PBE0 run on trigermanium tetranitride (Ge3N4) (space group P31c) finished: calculated smallest direct gap = 4.705 eV
PBE0@PBE run on GaAl3O6 (space group R-3) finished: calculated smallest direct gap = 7.355 eV; vs measured: GaAl3O6 (alloy, R-3c): band gap = 7.88 eV (film, XPS energy-loss onset)
HSE06@PBE run on TaNbS5 (space group Cm) finished: calculated smallest direct gap = 1.573 eV
GGA-PBEsol run on Al5PAs3Sb (space group Imm2), -1.2% biaxial strain in the (001) plane finished: calculated smallest direct gap = 1.054 eV
GW (G0W0 from LDA) run on cubic perovskite caesium lead iodide finished: calculated smallest direct gap = 2.002 eV
r2SCAN meta-GGA run on K2SnCl6 (space group P21/c), +0.8% biaxial strain in the (010) plane finished: calculated smallest direct gap = 3.420 eV
GGA-PBEsol run on Ba2WO5 (space group Pnma), same cell size and shape as Sr2WO5 finished: calculated smallest direct gap = 2.880 eV; vs measured: unstrained Ba2WO5 (Pnma): band gap = 3.9 eV (powder, UV-vis diffuse reflectance)
HSE06 hybrid DFT run on magnesium molybdate (MgMoO4) (space group I41/amd), same cell size and shape as MgCrO4 finished: calculated smallest direct gap = 4.983 eV; vs measured: MgMoO4 (C2/m): optical gap = 4.97 eV (the energy at which the edge's Urbach tails converge, from 100 to 500 K, by optical absorption, on a single crystal)
GW (G0W0 from PBEsol) run on HfTi3O8 (space group C222), under 16 GPa pressure finished: calculated smallest direct gap = 3.766 eV
PBE0@PBE run on SiS2-type beryllium dichloride finished: calculated smallest direct gap = 8.863 eV
GGA-PBE run on cubic perovskite strontium titanium oxide, (111) plane strained biaxially by +1.5% finished: calculated smallest direct gap = 2.107 eV; vs measured: unstrained SrTiO3 (cubic perovskite, Pm-3m): smallest direct gap = 3.75 eV (Γ-Γ)
GW (G0W0 from PBE) run on SnSi5 (space group P3m1) finished: calculated smallest direct gap = 0.893 eV
HSE06@PBE run on Hf2SnGeO8 (space group Cmmm), +1% biaxial strain in the (001) plane finished: calculated smallest direct gap = 3.741 eV
GGA-PBEsol run on Be2ZnF6 (space group C222) finished: calculated smallest direct gap = 6.043 eV
HSE06@PBE run on Ga8P5As3 (space group Pm) finished: calculated smallest direct gap = 1.645 eV
PBE0 run on ZnGeN2 (space group P3m1) finished: calculated smallest direct gap = 1.049 eV; vs measured: ZnGeN2 (beta-NaFeO2-type orthorhombic, Pna21): band gap = 3.4 eV (powder, UV-vis diffuse reflectance)